r2SCAN+rVV10 gives RbCl3 (space group I4/mcm) a theoretical band gap of 2.80 eV.
r2SCAN+D4 predicts that monoclinic HfSe₃ (hafnium triselenide) (space group No. 11) has a theoretical band gap of 0.61 eV. In the lab, HfSe3 (P21/m) shows a band gap of 1.02 eV.
r²SCAN predicts that triclinic N7 Si5 (space group No. 2) has a theoretical band gap of 3.68 eV.
r²SCAN gives Mg5BeP4 (space group P-3m1) a theoretical band gap of 1.22 eV.
r2SCAN+rVV10 gives tetragonal I1 Pd1 Te1 (space group No. 131) a theoretical band gap of 0.00 eV.
r²SCAN gives Li2Te (space group Pnma) a theoretical band gap of 2.97 eV.
HSE06 predicts that rhombohedral Ga1 In1 O3 (space group No. 148) has a theoretical band gap of 3.46 eV. Experimentally, Ga1 In1 O3 (β-Ga2O3 type, C2/m) has a band gap of 3.3 eV (approximate).
DD-r2SCANH gives γ-potassium nitrate a theoretical band gap of 8.57 eV.
HSE06 gives rhombohedral InSeCl (indium selenide chloride) (space group No. 160) a theoretical band gap of 2.46 eV.
r2SCAN+rVV10 gives monoclinic Na1 S4 Sb1 Sn2 (space group No. 8) a theoretical band gap of 0.27 eV.
r²SCAN predicts that tetragonal La1 N1 Os1 (space group No. 131) has a theoretical band gap of 0.00 eV.
HSE06 predicts that K2Na2BaSb2 (space group R-3m) has a theoretical band gap of 1.43 eV.